Calculated properties

Experiment gives GeO2 (rutile, P42/mnm) a band gap of 4.68 eV (10 K, optical absorption). With HSE, we obtain for germania (GeO2) (space group C2/c) a calculated band gap of 5.40 eV. With HSE06+D3, we obtain for CsZn2AlTe4 (space group C222_1) a calculated band gap of 2.11 eV. With HSE, we obtain for Tb4O4(O2)Cl2 (space group R-3m) (remark: 4f levels left out) a calculated band gap of 4.87 eV. Calculations on cesium hydrosulfide (CsSH) (space group Pnna) with HSE yield a calculated band gap of 4.58 eV.